## AgAuCu4 [Amm2], 1:1 superlattice
EAM (force field) results
volume per atom: 14 A^3/atom

## MnZnMo2O8 [P-1], 2:2 superlattice
SevenNet-0 (machine-learned potential) results
volume per atom: 12 A^3/atom

## TaMoRh2 [P4/mmm], 1:1 superlattice
GGA-PBEsol results
volume per atom: 15 A^3/atom

## LiScS2 [P3m1]
MACE-MPA-0 (machine-learned potential) results
volume per atom: 18 A^3/atom

## ordered MgAu2Al0.5Ga0.5 [P-6m2], 2:2 superlattice
r²SCAN results
volume per atom: 18 A^3/atom

## Ti2PdIrSiGe [P21], 2 + 2 superlattice
r²SCAN results
volume per atom: 15 A^3/atom

## ordered Y3Zn0.5Cd0.5N [Pmma], 2:2 superlattice
r²SCAN results
volume per atom: 22 A^3/atom

## ordered Sn0.125Ge0.125Si0.75 [I-4], 1:1 superlattice
r²SCAN results
volume per atom: 22 A^3/atom

## MoCr2 [Fd-3m]
PET-MAD-S 1.6 (machine-learned potential) results
volume per atom: 13 A^3/atom

## BaAg2SbAs [I4mm], 3:3 superlattice
GGA-PBEsol results
volume per atom: 25 A^3/atom

## PdPtSi [P4/mmm], 2 + 2 superlattice
r²SCAN results
volume per atom: 15 A^3/atom

## MnP-type nickel monosilicide [Pnma]
GGA-PBEsol results
volume per atom: 12 A^3/atom
expt.: volume 12.15 Å³/atom (diffraction)

## NbB2 [R-3m]
GGA-PBEsol results
volume per atom: 10 A^3/atom

## rock-salt PbTe [Fm-3m]
GGA-PBEsol results
volume per atom: 33 A^3/atom
expt.: volume 33.90 Å³/atom (diffraction)

## ordered Hf0.5Zr0.5NiGe2 [P4mm]
GGA-PBEsol results
volume per atom: 16 A^3/atom

## Cs2BiSbTe4 [Pm], 1 + 1 superlattice
r²SCAN results
volume per atom: 41 A^3/atom